Calculated properties

According to PBEsol, hexagonal Hf4Al3 (space group No. 191) has a V/N of 18.7 A^3/atom. At the GFN1-xTB (tight binding) level, In3PAs2 (space group I-4m2) shows an isotropic shear modulus μ (Hill approximation) of 16.87 GPa, an isotropic Young's modulus in the Voigt–Reuss–Hill (VRH) scheme of 46.09 GPa, a c11 of 84.07 GPa, a c12 of 37.90 GPa, a c13 of 49.69 GPa and a c33 of 73.06 GPa. According to r²SCAN, monoclinic Ta2Br (space group No. 12) has a DOS within ~0.2 eV of E_F of 0.725 states/eV per atom and a Fermi velocity averaged over the Fermi surface of 3.909 10⁵ m/s. According to PET-MAD-S 1.6 (machine-learned potential), In2GaP3 (space group P3m1) (on the lattice of In2GaAs3) has a bulk modulus B_0 of 44 GPa. At the revPBE level, K2AgSbS4 (space group Fddd) shows a ΔH_f of -0.65 eV atom⁻¹. According to GLLB-SC, trigonal tin dioxide (space group No. 152) has an effective mass of electrons of 0.44 m_0. As measured, SnO2 (P42/mnm) has an electron mass of 0.3 m_e (density-of-states). According to PET-OMat-S (machine-learned potential), rhombohedral Ni6MnO8 (space group No. 166) has a V/N of 10.0 A^3/atom. Measurements on Ni6MnO8 (Fm-3m) find a volume of 9.60 Å³/atom (diffraction). According to PBEsol, Fe3ScC (space group Pm-3m) (on the lattice of Fe3AlC) has a highest spin magnetic moment among all atomic sites of 0.001 Bohr magnetons, a VRH Poisson's ratio of 0.273, a polycrystalline longitudinal sound velocity of 8.356 km/s, an isotropic aggregate V_S of 4.668 km/s and a Debye temperature Θ_D from the average sound velocity of 712.6 K. At the LDA level, hexagonal tantalum arsenide (space group No. 187) shows a DOS within ~0.2 eV of E_F of 0.142 states/eV per atom. At the PBE level, tetragonal BaSrZr2O6 (space group No. 123) shows a computed electronic band gap of 3.29 eV. At the LDA level, hexagonal barium monogermanide (space group No. 194) (initial structure: wurtzite) shows a V/N of 43.8 A^3/atom. Measurements on BaGe (Cmcm) find a volume of 32.45 Å³/atom (diffraction). According to PBE, monoclinic silica (space group No. 5) ((001) in-plane biaxial strain of +0.75%) has a V/N of 17.7 A^3/atom. In the lab, unstrained SiO2 (P3121) shows a volume of 12.58 Å³/atom (diffraction). At the LAK level, cubic tungsten (space group No. 225) (remark: doubtful: the cell is unstable against strain in DFT) shows a c11 of -79.15 GPa, a c12 of 474.4 GPa and a c44 of -303.7 GPa. At the PBEsol level, rhombohedral ScInGa2O6 (space group No. 146) ([1-100], [11-20] shear strain component = +1.5%) shows an E_strain of 0.606 meV/atom and a shear stress of 1.198 GPa. At the HSE06@PBE level, rhombohedral PbHgSSe (space group No. 160) shows a computed electronic band gap of 0.86 eV. According to rev-vdW-DF2, rhombohedral Zn2PBr (space group No. 160) ((0001) in-plane biaxial strain of +2%) has a computed electronic band gap of 0.00 eV.